DFT results

PET-OMat-S (machine-learned potential) gives V2HfSi in Fm-3m a formation enthalpy of -0.12 eV/atom.
SevenNet-0 (machine-learned potential) gives HfNbIr2O8 in C2/m (under uniaxial strain of +1% in the [001] direction) a volume of 11.9 Å³/atom.
LDA predicts that Sb2RuAlO6 in C2/m (at 6 GPa) has a density of electronic states g(E) within roughly 0.2 eV on either side of the Fermi level of 0.377 states/eV per atom.
PBE+D3(BJ) predicts that TaIrS4 in P2/m has an average distance from the Ir site to its 6 nearest neighbors of 2.398 Å.
r2SCAN predicts that spinel MnRh2O4 has a calculated E_gap of 1.16 eV.
LDA gives a sheet of GeI2 (on the lattice of SnI2) an ionization energy of 6.56 eV.
PBE gives Sc2Sn2O7 in Fd-3m (at 12 GPa) a calculated E_gap of 3.01 eV.
Experiment gives GeSe (Pnma) a volume of 22.91 Å³/atom (diffraction). rev-vdW-DF2 predicts that alpha-GeSe has a volume of 23.6 Å³/atom.
Measurements on unstrained GaN (wurtzite, P63mc) find a band gap of 3.5 eV. rev-vdW-DF2 predicts that GaN in P63/mmc (on the lattice of AlN) has a calculated smallest valence-to-conduction band gap at the same k-point of 2.131 eV.
HSE06@PBE predicts that GeSnSi4N8 in P1 has a calculated smallest valence-to-conduction band gap at the same k-point of 4.436 eV.
r2SCAN gives CuGaS2 in P3m1 (-2% biaxial strain in the (10-10) plane) (remark: doubtful: the average over energy may be far from the value at the Fermi level itself, and can even change the other way) a density of electronic states g(E) within roughly 0.2 eV on either side of the Fermi level of 0.092 states/eV per atom.
WC predicts that In3AlO6 in R3 (ε_biax = +2.4% in the (0001) plane, all other strains zero) has a calculated smallest valence-to-conduction band gap at the same k-point of 1.196 eV.